revTPSS predicts that L12 AgPt3 in #221 has an electronic density of states near the Fermi level (within about 0.4 eV) of 0.842 states/eV per atom.
DFT-LDA gives hcp Ag (at 3 GPa) a calculated band gap of 0.00 eV. In experiments on Ag (Fm-3m) at ambient pressure, the band gap is 0 eV (a metal, no gap).
DFT (PBEsol) gives B2 MgTl an electronic density of states near the Fermi level (within about 0.2 eV) of 0.378 states/eV per atom, an average vF of 13.18 10⁵ m/s, a G_VRH of 5.94 GPa, a Young's modulus (Voigt–Reuss–Hill average) of 16.98 GPa, an elastic stiffness constant C11 of 43.27 GPa and an elastic stiffness constant C12 of 37.41 GPa.
DFT (PBEsol) gives c-BN an electron effective mass m* of 0.38 m0.